First-principles data

crystal, symmetry, theory, remark, result, expt.
"tetragonal ZrH2(101) on a hexagonal Ru(0001) substrate, coincidence cell 4", -, r²SCAN+rVV10, -, work of separation 3.58 J m-2; shortest interatomic distance across the interface 1.82 Å; interfacial contact potential -1.21 eV, -
bcc W(100) on a cubic ZrN(100) substrate, -, r²SCAN+rVV10, -, work of separation 6.32 J m-2; shortest interatomic distance across the interface 2.14 Å; interfacial contact potential 2.03 eV, -
WS2/W0.25Mo0.75S2 bilayer, -, HSE06 with r²SCAN's spin-orbit shift, -, calculated band gap Eg of W0.25Mo0.75S2 2.06 eV; calculated band gap Eg of WS2 2.04 eV, -
orthorhombic ScSi(001) on a fcc Au(111) substrate, -, r²SCAN+rVV10, -, work of separation 2.74 J m-2; shortest interatomic distance across the interface 2.43 Å; interfacial contact potential -1.67 eV, -
double perovskite Sr2CaMoO6, -, r2SCAN, -, mean atomic volume 13.8 Å³ per atom, volume 13.79 Å³/atom (diffraction)
"In0.4375Al0.4375Ga0.125As0.375P0.625/In0.5625Al0.25Ga0.1875As0.9375P0.0625 interface, (110) orientation, at the in-plane lattice constant of InP", -, HSE06+SOC, -, conduction band offset (In0.5625Al0.25Ga0.1875As0.9375P0.0625 relative to In0.4375Al0.4375Ga0.125As0.375P0.625) -0.289 eV; valence band offset (In0.4375Al0.4375Ga0.125As0.375P0.625 relative to In0.5625Al0.25Ga0.1875As0.9375P0.0625) -0.191 eV; calculated band gap Eg of In0.4375Al0.4375Ga0.125As0.375P0.625 1.51 eV; calculated band gap Eg of In0.5625Al0.25Ga0.1875As0.9375P0.0625 1.03 eV, -
cubic K2SnCl6(111) on a cubic Ge(111) substrate, -, r²SCAN+rVV10, -, work of separation 0.372 J m-2; shortest interatomic distance across the interface 2.32 Å; interface dipole barrier -0.400 eV, -
cubic ZnSe(110)/rhombohedral KNdS2(10-14), -, r²SCAN+rVV10 with HSE06 band edges, 4f levels left out, valence band offset (ZnSe relative to KNdS2) 0.607 eV; conduction band offset (ZnSe relative to KNdS2) -0.124 eV, -
"Fm-3m PrH2(110) on Pnnm CaBr2(010), fit 2", -, r²SCAN+rVV10, this method failed a lab check: work of separation, work of separation 0.382 J m-2, -
hexagonal Ta2AlC(0001) on a rhombohedral BaTiO3(11-20) substrate, -, r²SCAN+rVV10, -, shortest interatomic distance across the interface 1.98 Å; interface dipole barrier 1.46 eV, -
MoSSe on Mo0.25W0.75S2, -, HSE06 with r²SCAN's spin-orbit shift, -, calculated band gap Eg of Mo0.25W0.75S2 2.05 eV; calculated band gap Eg of MoSSe 1.94 eV, -
Fm-3m Cu(100) on P-43m Cu3NbSe4(100), -, r²SCAN+rVV10, -, shortest interatomic distance across the interface 2.44 Å; interface dipole barrier -0.0183 eV, -
BaGeS3, P21/c, HSE06, -, "electron Fermi-surface complexity factor calculated with the HSE06 hybrid functional 5.5; effective mass m* of electrons along the axis of smallest mass from the HSE06 hybrid functional 0.47 mₑ; me* (HSE06, heaviest direction) 4.05 mₑ; smallest HSE06 direct gap between the first and second conduction bands near the band edge 0.05 eV; assured electron complexity factor (HSE06) 5.5; assured electron density-of-states effective mass (HSE06) 3.03 mₑ", -
fcc Cu(110) on a cubic CsBr(110) substrate, -, r²SCAN+rVV10, -, shortest interatomic distance across the interface 2.63 Å; interface dipole barrier 1.95 eV, -
orthorhombic AlGaN2(100) [wurtzite (11-20)] on a tetragonal HfO2(100) substrate, -, r²SCAN+rVV10, -, work of separation 1.96 J m-2; shortest interatomic distance across the interface 1.80 Å; interface dipole barrier 1.13 eV, -
rhombohedral ZnPdF6(01-12) on an orthorhombic TaVO5(100) substrate, -, r²SCAN+rVV10, -, work of separation 0.557 J m-2; shortest interatomic distance across the interface 1.91 Å; interface dipole barrier 0.0747 eV, -
monoclinic Ni3Sn4(100) on a rhombohedral As(0001) substrate, -, r²SCAN+rVV10, -, work of separation 1.44 J m-2; shortest interatomic distance across the interface 2.20 Å; interfacial contact potential -0.230 eV, -
fcc Ag(100)/cubic Li2AgSb(100) stack, -, r²SCAN+rVV10 with HSE06 band edges, this method failed a lab check: a barrier's change between two metals on one substrate, electron Schottky barrier 1.01 eV; hole Schottky barrier -0.344 eV, -
orthorhombic LaFeO3(100)/orthorhombic LaScO3(100), -, r²SCAN+rVV10 with HSE06 band edges, -, valence band offset (LaFeO3 relative to LaScO3) 0.756 eV; conduction band offset (LaFeO3 relative to LaScO3) -1.42 eV, -
trigonal BaMg2As2(0001) on a monoclinic Te2O5(100) substrate, -, r²SCAN+rVV10, -, work of separation 2.36 J m-2; shortest interatomic distance across the interface 1.83 Å; interface dipole barrier -2.57 eV, -
tetragonal Cu2HgGeS4(001)/spinel Co3O4(100), -, r²SCAN+rVV10 with HSE06 band edges, -, valence band offset (Cu2HgGeS4 relative to Co3O4) 1.31 eV; conduction band offset (Cu2HgGeS4 relative to Co3O4) -0.806 eV, -
PtTeS/ZrNBr bilayer, -, r²SCAN+rVV10 with HSE06 band edges, this method failed a lab check: barrier for holes, valence band offset (ZrNBr relative to PtTeS) -0.515 eV, -
"tetragonal CoPt(001) on a cubic ZrO2(111) substrate, coincidence cell 2", -, r²SCAN+rVV10, this method failed a lab check: work of separation, work of separation 1.62 J m-2, -
Ta2C(01−12)/Pb(001) interface, -, r²SCAN+rVV10, -, work of separation 2.20 J m-2; work of adhesion Wad (at most 2γ_metal) 0.933 J m-2; wetting angle θ 0 deg; equilibrium interfacial distance d0 1.92 Å, -
tetragonal AgAuF4(110)/tetragonal BaTiO3(110), -, r²SCAN+rVV10 with HSE06 band edges, -, valence band offset (AgAuF4 relative to BaTiO3) -0.847 eV; conduction band offset (AgAuF4 relative to BaTiO3) -1.83 eV, -
a-SiO2 covered by Al3Ir, -, r²SCAN with HSE06 band edges, a learned potential made the glass; doubtful, hole Schottky barrier 5.34 eV, -
P-3m1 PtTe2(0001) on P42/mnm IrO2(101), -, r²SCAN+rVV10, -, work of separation 0.875 J m-2; shortest interatomic distance across the interface 2.19 Å; interfacial contact potential -0.883 eV, -
"fluorite CaF2(110)/tetragonal SnO2(110), coincidence cell 2", -, r²SCAN+rVV10 with HSE06 band edges, -, valence band offset (CaF2 relative to SnO2) -1.79 eV; conduction band offset (CaF2 relative to SnO2) 4.85 eV, -
tetragonal LaOCl(001)/trigonal Ge2As2Te5(0001), -, r²SCAN+rVV10 with HSE06 band edges, -, valence band offset (LaOCl relative to Ge2As2Te5) -3.21 eV; conduction band offset (LaOCl relative to Ge2As2Te5) 1.94 eV, -
"rhombohedral Bi2GeTe4(0001)/cubic Si(111), coincidence cell 3", -, r²SCAN+rVV10 with HSE06 band edges, -, valence band offset (Bi2GeTe4 relative to Si) -0.122 eV; conduction band offset (Bi2GeTe4 relative to Si) -0.895 eV, -
rhombohedral Bi2Te3(0001) on a rhombohedral InSe(0001) substrate, -, r²SCAN+rVV10, -, work of separation 0.203 J m-2; shortest interatomic distance across the interface 3.59 Å; interface dipole barrier -0.0137 eV, -
Ti2B, I4/mcm, r2SCAN, -, enthalpy of formation -0.43 eV/atom, -